At the SevenNet-l3i5 (machine-learned potential) level, intermetallic Cu$_5$PtNi$_2$ in No. 139 shows a heat of formation of -0.1 eV atom⁻¹. At the DFT-r2SCAN level, intermetallic Pt$_5$Ru in No. 65 shows a heat of formation of 0.0 eV atom⁻¹. According to DFT-r2SCAN, yttrium cobalt fluoride (YCoF$_6$) in No. 148 (remark: doubtful: the average over energy may be far from the value at the Fermi level itself, and can even change the other way) has an electronic DOS in a window of about ±0.2 eV centered on the Fermi energy of 0.676 states/eV per atom. According to DFT-PBEsol, lutetium niobium selenide (LuNbSe$_4$) in No. 15 (-0.5% biaxial strain in the (001) plane) has a V/N of 23 Å^3/atom. According to DFT-PBEsol, Co5PtPdNi3 in Amm2 has a total magnetic moment per atom of 1.1 μB/atom. According to DFT-r2SCAN, intermetallic LiNbRhIn in No. 216 has a bulk modulus K of 149 GPa. According to DFT-PBEsol, monoclinic Cu2GeS3 in Cc (-3% biaxial strain in the (100) plane) has a theoretical lowest direct band-gap energy E$_{dir}$ of 0.286 eV. In experiments on unstrained Cu2GeS3 (Cc), the band gap is 1.59 eV (exciton photoluminescence). According to DFT-PBEsol, ordered Si$_{0.5}$Ge$_{0.5}$S$_2$ in No. 5 (remark: doubtful: two programs disagree under PBEsol) has a hole eff. mass (directional harmonic avg.) of 1.119 m0. At the DFT-PBEsol level, InGa$_4$P$_3$Sb$_2$ in No. 44 shows a theoretical bandgap energy of 0.0 eV. According to DFT-PBEsol, cesium scandium telluride (CsScTe$_2$) in No. 40 (remark: doubtful) has a hole eff. mass (directional harmonic avg.) of 1.423 m0. According to mBEEF, cobalt gold indium antimonide (CoAuInSb) in No. 2 (remark: doubtful: it includes the strain energy of another functional's geometry) has an energy per atom referenced to the Pmn21 atomic arrangement of 5.613 meV per atom. At the DFT-HSE06 level, IrCo2Cu2Al in Imm2 shows a total magnetic moment per atom of 0.8 μB/atom.